Simulation summary

Compound, Symmetry, Case, Method, Remark, Result, experiment
NiSi, Pmmn, "(010) face, thickness t = 8.2 Å", PBE, -, D(E) averaged from about 0.2 eV below to about 0.2 eV above E_F 0.296 states/eV per atom, -
In2AlAs3, Imm2, "(010) face, thickness t = 18.9 Å", WC, -, electron affinity χ 4.07 eV, -
AuCd-type MoIr, -, -, WC, -, theoretical E_g 0.00 eV, "band gap 0 eV (a metal, no gap)"
ordered CuGa0.5Al0.5S2, I-4, -, PBE, -, a-axis lattice constant 5.357 angstrom; c lattice constant 10.58 angstrom, -
Zr2AlC MAX phase, -, "neutral antisite aluminum on the zirconium sublattice, simulation box of 32 atoms", PBEsol, -, D(E) averaged from about 0.4 eV below to about 0.4 eV above E_F 0.415 states/eV per atom, -
Mg3ZnSSeTe2, Pm, -, PET-OMat-S (machine-learned potential), -, E_f -0.94 eV atom⁻¹, -
diamond cubic Si, Fd-3m, "(110) surface, 5.8 Å film, hydrogen-capped", PBE, -, valence band maximum below the vacuum level 4.87 eV, -
GaB2As3, Imm2, -, PBE, -, atomic volume 16.8 A^3/atom, -
ordered In0.5Al0.5As0.5Sb0.5, R3m, "neutral missing aluminum atom, 28-atom supercell, referenced to the pure elements", revTPSS, doubtful: it includes the strain energy of another functional's geometry, E_form 0.96 eV, -
ScGa2Al3N6, C2/m, "neutral missing nitrogen atom (site 2 of 2), simulation box of 36 atoms", PBE, -, average outward relaxation of the first-neighbor shell around the defect -0.015 angstrom; largest atomic shift in the host crystal 0.203 angstrom, -
GaAlO3, Cm, -, PBE, -, mean bond length at the Ga site for 4-fold coordination 1.910 angstrom, -
SrTiO3, P4/mmm, "neutral missing oxygen atom (site 1 of 2), +1.5% biaxial strain in the (001) plane, 30-atom supercell", r2SCAN, "doubtful: the moment doesn't fit the electron count, so bands are partly filled on this k-mesh", total spin moment m_s of the cell 1.849 μB; highest spin magnetic moment among all atomic sites 0.181 μB, -
CdGa2, P-3m1, "silicon on the gallium site, 1 of 18 replaced", vdW-DF, doubtful, D(E) averaged from about 0.4 eV below to about 0.4 eV above E_F 0.386 states/eV per atom, -
Mn4Al11, P-1, -, PBE, -, theoretical ε(lowest unoccupied) − ε(highest occupied) 0.000 eV, -
InP, -, "(110) film, about 8 Å thick, with Bi for the outermost P", r2SCAN+D3(BJ), -, valence band maximum below the vacuum level 3.72 eV, -
α-Si3N4, P31c, "sulfur on the nitrogen site (site 4 of 4), 1 of 16 replaced", PBEsol, "doubtful: the moment doesn't fit the electron count, so bands are partly filled on this k-mesh", total spin moment m_s of the cell 0.722 μB; highest spin magnetic moment among all atomic sites 0.051 μB, -
ordered Zr0.4Ti0.6N, R-3m, -, r2SCAN+D3(BJ), -, D(E) averaged from about 0.4 eV below to about 0.4 eV above E_F 0.368 states/eV per atom, -
L10 PtFe, P4/mmm, "neutral Pt vacancy, 32-atom cell", rSCAN, not the ground state, D(E) averaged from about 0.4 eV below to about 0.4 eV above E_F 0.676 states/eV per atom; total spin moment m_s of the cell 0.000 μB; highest spin magnetic moment among all atomic sites 3.269 μB, -
Cr, Im-3m, "(110) surface, 16.1 Å film", PBE, doubtful, D(E) averaged from about 0.2 eV below to about 0.2 eV above E_F 0.854 states/eV per atom, -
ordered In0.8Al0.2As, Cm, -, PBE, -, lowest Γ-point phonon frequency excluding acoustic modes (imaginary reported as negative) 48.38 1/cm, -
ordered In0.6Ga0.4P0.4As0.6, R3m, -, PET-OMAD-S (machine-learned potential), -, atomic volume 24.9 A^3/atom, -
Hg2Sb2Se5S, -, sheet, HSE06@PBE, doubtful, electron affinity χ 4.67 eV, -
SrMg2N2, P-3m1, "(11-20) face, thickness t = 7.3 Å", PBEsol, -, electron affinity χ 2.21 eV, -
ordered GaSe0.25S0.75, P3m1, "germanium on the gallium site (site 2 of 4), 1 of 16 replaced", r2SCAN, "doubtful: the moment doesn't fit the electron count, so bands are partly filled on this k-mesh", total spin moment m_s of the cell 0.556 μB; highest spin magnetic moment among all atomic sites 0.083 μB, -
ordered PbTe0.5Se0.5, P4/mmm, -, GW (G0W0@PBEsol), -, theoretical E_g 0.50 eV, "PbTe0.5Se0.5 (alloy, Fm-3m): band gap 0.3 eV (300 K, optical gap)"
ordered ZnS0.5Se0.25Te0.25, Pm, -, HSE06@PBE, -, theoretical largest gap near E_F 1.684 eV; theoretical ε(lowest unoccupied) − ε(highest occupied) 1.684 eV, -
MgCoO2, Pmn2_1, "(100) face, thickness t = 4.9 Å", r2SCAN, not the ground state; doubtful: it includes the strain energy of another functional's geometry, surface energy σ 1.28 J m-2, -
TaNbC, P3m1, -, PBE, -, D(E) averaged from about 0.4 eV below to about 0.4 eV above E_F 0.365 states/eV per atom, -
In2Ga2PAs3, Cm, "(010) surface, 10.3 Å film", PW91, doubtful: it includes the strain energy of another functional's geometry, surface energy σ 0.47 J m-2, -
TiNbCN, P4/mmm, -, PBE, -, D(E) averaged from about 0.4 eV below to about 0.4 eV above E_F 0.383 states/eV per atom, -
ordered Cd0.5Mg0.5Te, P3m1, "neutral missing magnesium atom, 36-atom supercell, referenced to the pure elements", PBE+D3(BJ), doubtful: it includes the strain energy of another functional's geometry, E_form 3.65 eV, -
Ni3Al4, C2/m, "(001) face, thickness t = 13.7 Å", AM05, -, vacuum work function 4.16 eV, -